Simulation summary

Within DFT (PBEsol), CoPt₃ in Pm3̄m, #221 (-1.5% biaxial strain in the (001) plane) is found to have a cell volume per atom of 13.9 Å³ per atom. As measured, unstrained CoPt3 (Pm-3m) has a volume of 14.06 Å³/atom (diffraction).
Within r2SCAN meta-GGA, GaHf₂N in R3̄m, #166 is found to have an E_f of -1.16 eV/atom.